DFT results

[PBEsol] monoclinic Al4GaAs5 in Cm, monoclinic, uniaxial strain ε = -1% along [001]: V/N = 22.8 Å^3/atom
[TPSS] orthorhombic WTiSi4 in Amm2, orthorhombic, -3.6% isotropic strain within the (001) plane: V/N = 13.4 Å^3/atom
[r2SCAN+D3(BJ)] orthorhombic AlAuTeSe in Pmm2, orthorhombic, at a pressure of 8 GPa: V/N = 21.1 Å^3/atom
[MACE-MPA-0 (machine-learned potential)] CaNi2O4 in I41/a, +1.2% biaxial strain in the (001) plane: V/N = 11.4 Å^3/atom
[vdW-DF-cx] MoRe6Co in P-6m2: V/N = 14.2 Å^3/atom
[r²SCAN] tetragonal Ga5In5NiLa2 in I-4m2, tetragonal: V/N = 23.0 Å^3/atom
[LDA] stannite-type HgCu2SiTe4: V/N = 26.6 Å^3/atom
[vdW-DF] CaF2-type CoSi2, -3% isotropic strain within the (001) plane: V/N = 13.2 Å^3/atom; vs experiment: unstrained CoSi2 (Fm-3m): volume 12.87 Å³/atom (diffraction)